DFT results

Task: estimate the r2SCAN meta-GGA result for Sn2Pb2S3Se (Pmmm).
Answer: maximum zone-centre phonon frequency ω_max of the modelled cell 207.3 cm^-1

Q: What does r2SCAN meta-GGA give for RbFeS2 (C2/c)?
A: The maximum zone-centre phonon frequency ω_max of the modelled cell is 395.7 cm^-1 and the largest local spin magnetic moment μ_spin is 3.352 μ_B.
In experiments on RbFeS2 (C2/c), the ordered moment is 1.8 μB (powder, for Fe, neutron diffraction).

Q: What does r2SCAN meta-GGA give for AgTlSnClF5 (P1)?
A: The maximum zone-centre phonon frequency ω_max of the modelled cell is 539.8 cm^-1 and the mixing energy relative to AgTlSnF6 and AgTlSnCl6 in the P312 structure is -12.56 meV/atom.

Q: What does optB88-vdW give for MgHgGe2As4 (No. 82)?
A: The maximum zone-centre phonon frequency ω_max of the modelled cell is 296.6 cm^-1.